Computed values

## MgSn3O4 (space group Pmm2), 2D sheet, 1L
DFT (LDA) results
E_form: -1.68 eV atom⁻¹

## IrCoAl2(110) surface (space group Fm-3m), 4.1 Å slab
RPBE results
near-Fermi-level density of states (DOS, window half-width ≈ 0.2 eV): 1.121 states/eV per atom

## Li2AgPd(110) surface (space group Fm-3m), 8.4 Å slab
DFT (LDA) results
remark: doubtful
near-Fermi-level density of states (DOS, window half-width ≈ 0.2 eV): 0.208 states/eV per atom

## CuPt-ordered InGaSb2(11-20) surface (space group R3m), 4.5 Å slab
DFT-PBE results
VBM depth below vacuum: 4.78 eV

## VFeB2 (space group Amm2), Cu atom occupying a Fe lattice site, 1 out of 7
SevenNet-l3i5 (machine-learned potential) results
substitution energy E_sub: 1.43 eV

## SnGe9 (space group Cm), neutral vacant Ge site (site 8 of 9), 30-atom supercell, Sn-rich conditions
PET-OMat-S (machine-learned potential) results
E_f: 2.35 eV

## PbMg5Te2Se4 (space group Cm)
PET-OMat-S+D3(BJ) (machine-learned potential) results
bulk modulus B0: 35 GPa

## CsGeBr2I (space group Pm), neutral vacant I site, calculated in a cell of 30 atoms
DFT-PBEsol results
remark: doubtful: the moment doesn't fit the electron count, so bands are partly filled on this k-mesh
total magnetization of the cell: 0.556 μB
highest spin magnetic moment among all atomic sites: 0.106 μB

## 3C-SiC(110) surface, hydrogen-terminated film, 7.7 Å thick
DFT (r2SCAN) results
conduction band minimum below the vacuum level: 2.85 eV

## Mg2ZnCl6 (space group C2/m), 2D sheet, 2 ML
DFT (LDA) results
conduction band minimum below the vacuum level: 3.39 eV

## A-type Sc2O3(0001) surface, 16.7 Å slab
DFT-PBE results
VBM depth below vacuum: 6.88 eV

## WMoS4 (space group Cm), 2D sheet, 2 ML
DFT (LDA) results
remark: doubtful
conduction band minimum below the vacuum level: 4.21 eV

## MgZn2O3 (space group Cm)
SevenNet-0 (machine-learned potential) results
V/N: 12.3 A^3/atom

## HfTiS6 (space group Pm), 2D sheet, 1L
PBE+D3(BJ) results
remark: doubtful
VBM depth below vacuum: 5.78 eV

## Y2CdP2Br2 (space group R3m)
DFT (LDA) results
theoretical maximum bandgap in the neighbourhood of the Fermi energy: 0.256 eV
theoretical occupied-unoccupied gap: 0.256 eV

## Al2Ga2PAs2Sb (space group Cm)
MACE-MPA-0 (machine-learned potential) results
bulk modulus B0: 67 GPa

## MoW2S6, 2D sheet
DFT (r2SCAN) results
VBM depth below vacuum: 5.96 eV

## Fe4Ni3 (space group C2/m)
EAM (force field) results
V/N: 11.3 A^3/atom

## CaCl2 (space group R-3m), sheet, 2 layers
HSE06@PBE results
conduction band minimum below the vacuum level: 1.77 eV

## chalcopyrite CdGeAs2(110) surface, 6.4 Å slab
PW91 results
VBM depth below vacuum: 5.09 eV

## Sc4AlInN6 (space group C2/m), (010) surface, 14.1 Å film
DFT-PBE results
theoretical smallest direct gap: 0.550 eV

## SnGe (space group P3m1), neutral vacant Ge site (site 2 of 3), calculated in a cell of 24 atoms
DFT (r2SCAN) results
remark: doubtful
near-Fermi-level density of states (DOS, window half-width ≈ 0.4 eV): 0.291 states/eV per atom

## Cs2TeBr3Cl3 (space group Fmm2)
PBE+D3(BJ) results
hole effective mass (harmonic mean over directions): 1.624 mₑ
mixing energy relative to Cs2TeCl6 and Cs2TeBr6 in the Fm-3m structure: 3.766 meV/atom

## Ge3Si3N8 (space group Pm), neutral vacant Ge site (site 2 of 3), calculated in a cell of 28 atoms
RPBE results
total magnetization of the cell: 3.998 μB
highest spin magnetic moment among all atomic sites: 0.892 μB

## L21 TiAlRu2, neutral vacant Ti site, 32-atom supercell, referenced to the pure elements
DFT-PBEsol results
E_f: 4.73 eV

## TaNbCN(11-20) surface (space group P3m1), 9.0 Å slab
DFT (r2SCAN) results
work function Φ: 4.23 eV

## Hf3W3BiSb (space group R3)
DFT-PBE results
near-Fermi-level density of states (DOS, window half-width ≈ 0.4 eV): 0.577 states/eV per atom
mixing energy relative to Hf3W3Sb2 and Hf3W3Bi2 in the R32 structure: 5.756 meV/atom

## ScInO3 (space group R32), neutral vacant In site, calculated in a cell of 40 atoms
DFT-PBE results
average outward breathing displacement of the defect's nearest neighbours: 0.212 Å
displacement d_max of the most displaced host atom: 0.287 Å

## zinc blende GaP (space group F-43m), neutral antisite P on the Ga sublattice, calculated in a cell of 32 atoms
DFT (r2SCAN) results
average outward breathing displacement of the defect's nearest neighbours: 0.061 Å
displacement d_max of the most displaced host atom: 0.061 Å

## zinc blende ZnS(110) surface (space group F-43m), 7.7 Å slab
DFT-PBE results
conduction band minimum below the vacuum level: 3.67 eV
experimental value: electron affinity 3.8 eV ((110) face, photoemission ionisation energy minus band gap)

## MgZnO2 (space group R-3m), (10-10) surface, 4.4 Å film
HSE06@PBE results
theoretical electronic band gap: 2.52 eV
experimental value: Mg0.5Zn0.5O (alloy): band gap 4.5 eV (film)

## zinc blende InBi, Hg atom occupying an In lattice site, 1 out of 16
DFT (r2SCAN) results
near-Fermi-level density of states (DOS, window half-width ≈ 0.4 eV): 0.211 states/eV per atom